Calculated properties

At the SevenNet-l3i5 (machine-learned potential) level, a neutral La interstitial in LaPb3 (space group P4/mmm) (under +1% of biaxial strain in the (001) plane, 32-atom cell, La-rich) shows a formation enthalpy of 0.89 eV.

According to DFT-PBEsol, monoclinic CoPt(001) surface (space group C2/m) (8.8 Å slab) has a magnetic moment of 1.17 μ_B/atom.

According to DFT-PBEsol, MnP-type NiSi(001) surface (space group Pnma) (8.4 Å slab) (remark: doubtful: it includes the strain energy of another functional's geometry) has a γ_surf of 2.17 J/m^2.

According to DFT-PBE, B2 AuLu(110) surface (15.0 Å slab) has a γ_surf of 1.04 J/m^2.

At the DFT-PBE level, Bi substituting for Ti in rock-salt TiN (space group Fm-3m) (1 in 16) shows a lattice constant a of 4.316 angstrom, a mean distance between the dopant and its 6 nearest neighbours of 2.287 angstrom and a change in average atomic volume of 4.951 %.

According to DFT-PBEsol, trigonal CrN3Ti2(10-10) surface (space group P-3m1) (5.1 Å slab) has a density of states N(E) averaged over approximately E_F ± 0.2 eV of 0.445 states/eV per atom and a degree of spin polarisation around E_F of 27.81 %.

According to r2SCAN+rVV10, triclinic GeO8SiSn2 (space group P1) (remark: doubtful: it includes the strain energy of another functional's geometry) has a ΔE_f of -1.92 eV/atom.

At the mBJ level, Sn3Si3N8 (space group Pm) shows a calculated largest energy gap near the Fermi level of 2.485 eV and a calculated E_gap (HOMO-LUMO) of 2.485 eV.

According to DFT-PBE, a neutral Sr-site vacancy in tetragonal AuSi3Sr (space group I4mm) (periodic cell with 25 atoms) has a density of states N(E) averaged over approximately E_F ± 0.4 eV of 0.341 states/eV per atom.

At the DFT-PBEsol level, a neutral Si-site vacancy (site 1 of 3) in trigonal C3GeSi3Sn (space group P3m1) (vs. pure elements, 32 atoms/cell) (remark: doubtful: it includes the strain energy of another functional's geometry) shows a formation enthalpy of 3.98 eV.

At the DFT-PBEsol level, Nb substituting for V in Fe2VN3 (space group P3m1) (1 in 4) (remark: doubtful) shows a density of states N(E) averaged over approximately E_F ± 0.4 eV of 0.719 states/eV per atom.

According to WC, the (11-20) surface of GaVC2 (space group P63mc) (6.6 Å film) has a CBM depth below vacuum of 3.87 eV.

At the WC level, orthorhombic AsIn2P(100) surface (space group Pmn2_1) (8.6 Å slab) shows a calculated electronic band gap of 0.95 eV.

According to DFT-PBE, hexagonal BiCu(11-20) surface (space group P6_3/mmc) (8.7 Å slab) (remark: doubtful: it includes the strain energy of another functional's geometry) has a γ_surf of 0.53 J/m^2.

According to DFT (LDA), a two-dimensional (2D) nanosheet of tetragonal FeS (space group P4/nmm) (3-layer) (remark: doubtful) has a density of states N(E) averaged over approximately E_F ± 0.2 eV of 0.530 states/eV per atom.

According to DFT (r2SCAN), B substituting for Si (site 4 of 4) in SiSn (space group P1) (1 in 16) has a lattice constant a of 4.156 angstrom, a b of 7.310 angstrom, a c-axis lattice parameter of 7.317 angstrom, a mean distance between the dopant and its 4 nearest neighbours of 2.284 angstrom and a change in average atomic volume of -2.752 %.

At the SCAN level, ThFeB4 (space group Cmmm) shows a magnetic moment of 0.32 μ_B/atom.

According to vdW-DF2, the (110) surface of LiGaSe2 (space group I-42d) (6.2 Å film) has a calculated electronic band gap of 2.29 eV. When bulk LiGaSe2 (I-42d) is measured, the band gap is 3.4 eV (powder, optical band gap).

According to DFT-PBEsol, a neutral Sn-site vacancy in monoclinic O6Si2Sn (space group C2) (vs. pure elements, 36 atoms/cell) has a formation enthalpy of 12.19 eV.

According to rSCAN, monoclinic CoNi2RuSi8 (space group P2/m) has a density of states N(E) averaged over approximately E_F ± 0.4 eV of 0.240 states/eV per atom.

At the DFT-PBE level, C14 Be2V(10-10) surface (3.8 Å slab) shows a work function φ of 4.27 eV.

According to GLLB-SC, hexagonal C2SiZr (space group P6_3mc) has a calculated electronic band gap of 1.80 eV.

At the DFT-PBE level, the (100) surface of HfZrN (space group Pmn21) (8.2 Å film) shows an average nearest-neighbor distance ⟨d_NN⟩ of 2.163 angstrom, a distance between the top and bottom atomic planes of the slab of 6.408 angstrom and a smallest interatomic separation of 2.067 angstrom.

At the DFT-PBEsol level, Br substituting for Se in WMoSeTe3 (space group P3m1) (1 in 4) (remark: doubtful: it includes the strain energy of another functional's geometry) shows a substitution energy E_sub of 0.88 eV.

At the DFT-PBEsol level, Ta replacing Mo (next to 6 Mo and 2 W) in orthorhombic Mo3W (space group Immm) (16.7% Ta doping) shows a lattice constant a of 3.153 angstrom, a b of 4.457 angstrom, a c-axis lattice parameter of 8.928 angstrom, a mean distance between the dopant and its 8 nearest neighbours of 2.740 angstrom and a change in average atomic volume of 1.562 %.

At the DFT (LDA) level, diamond cubic Si (space group Fd-3m) shows a calculated electronic band gap of 0.52 eV. In experiments on it, the band gap is 1.11 eV (cubic).

At the revTPSS level, a two-dimensional (2D) nanosheet of In2SeTe (remark: doubtful) shows an E_vac − E_VBM of 5.52 eV.

According to PBE+D3(BJ), triclinic Br4MgZn (space group P-1) has an average volume per atom of 25.8 Å³/atom.

At the DFT-PBE level, BaSrInTaO6 (space group I4/mmm) shows a ΔE_f of -2.60 eV/atom.

According to hybrid DFT (HSE06), a two-dimensional (2D) nanosheet of monoclinic MoSeTe (space group Cm) (2-layer) has a calculated E_g (direct) of 1.391 eV.

At the LAK level, the (001) surface of LuNbO4 (space group P21) (10.7 Å film) (remark: doubtful: it includes the strain energy of another functional's geometry) shows a γ_surf of 2.13 J/m^2.

According to DFT-PBEsol, the (100) surface of ZrTiSi2 (space group Pmn21) (5.6 Å film) has a density of states N(E) averaged over approximately E_F ± 0.2 eV of 0.555 states/eV per atom.